With PBE+D3(BJ), we obtain for SnPtS2Se2 (Pm) a formation energy of -0.4 eV/atom.

With r2SCAN+rVV10, we obtain for rock-salt titanium carbide (Fm-3m, no. 225) a Poisson's ratio (Hill average) of 0.205, a longitudinal speed of sound in a polycrystal of 10.36 km/s, a transverse speed of sound in a polycrystal of 6.310 km/s and an elastic Debye temperature of 960.5 K. Experimentally, it has a Poisson's ratio of 0.19, a longitudinal speed of sound of 10.03 km/s (298 K), a transverse speed of sound of 6.1 km/s (ceramic, 96% dense, pulse-echo ultrasonic) and a Debye temperature of 845 K (calorimetric).

Calculations on chalcopyrite Ga2PAs (I-42d, no. 122) with DFT (PBEsol) yield a lattice constant a of 5.548 Å, a lattice constant c of 11.09 Å, a density of 4.777 g/cm³, a mean distance to the nearest neighbour of 2.382 Å and a mean distance from As to its 4 nearest neighbours of 2.443 Å.

Calculations on the (100) facet of PtCoAl (I4mm, no. 107) (4.1 Å thick) with DFT (PBEsol) yield a mean distance to the nearest neighbour of 2.416 Å, a distance between the film's outermost nuclei of 3.211 Å and a shortest distance between two atoms of 2.106 Å.